* MgZnO2 [R-3m], (10-10) surface, 5.3 Å film: HSE06@PBE computed smallest direct gap 2.665 eV; vs measured: MgZnO2 (alloy, P63mc): band gap 4.5 eV (film)
* chalcopyrite AlCuSe2: MACE-MPA-0 (machine-learned potential) energy of formation -0.64 eV/atom
* AlCl3 [C2/m], 2D slab, 1L nanosheet: r²SCAN+D3(BJ) (remark: doubtful) hole mass (harmonic mean over directions) 1.910 m_e
* AlS, Sn substituting for Al in a sheet, 1 in 18: HSE (remark: doubtful) electron affinity 3.79 eV
* GaIn2P3 [P3m1], (11-20) face, slab thickness = 8.1 Å: r²SCAN ionization energy 5.51 eV
* CsCl-type LaHg [Pm-3m], Hf substituting for La, 1 in 16: PET-OMAD-S (machine-learned potential) substitution energy 1.68 eV
* Bi2NaSb2Sc [Amm2], lead-for-bismuth substitution (8-fold site), doped with 25% lead: r²SCAN density of states within about 0.4 eV of the Fermi level 0.344 states/eV per atom
* CuPt-ordered In0.5Ga0.5Sb [R3m], tin-for-indium substitution, 1 of 7 replaced: GGA-PBE lattice constant a 4.560 Å, lattice constant c 22.37 Å, mean distance from the doped site to its 4 nearest neighbours 2.868 Å, change in volume per atom 0.818 %
* BiGa, (110)-oriented film, ~9 Å thick, outermost Bi replaced by Sb: HSEsol computed smallest direct gap 0.687 eV
* CuMg6Sn [Amm2], indium-for-magnesium substitution (site 1 of 4), doped with 8.33% indium: GGA-PBE mean distance from the doped site to its 12 nearest neighbours 3.235 Å, change in volume per atom 1.761 %
* ordered GaTe0.5Se0.5 [P-6m2]: PBE+D3 volume 27.9 Å³/atom
* wurtzite OZn, (10-10) face, slab thickness = 8.4 Å: GGA-PBEsol surface energy 0.99 J/m2
* ordered TaAs0.5P0.5 [Imm2], (100) face, slab thickness = 10.1 Å: LDA density of states within about 0.2 eV of the Fermi level 0.456 states/eV per atom
* ordered Sn0.375Si0.375Ge0.25 [Cm]: r²SCAN mean distance from Ge to its 4 nearest neighbours 2.518 Å, mean distance from Si to its 4 nearest neighbours 2.535 Å
* AsB2Sb [R3m], neutral boron monovacancy (next to 3 As and 1 Sb), 28-atom host supercell, chemical potentials taken from the elemental phases: GGA-PBE defect formation energy 1.42 eV
* B2 RuTi, neutral interstitial oxygen atom, 32-atom simulation cell: GGA-PBE largest shift of a host atom 0.399 Å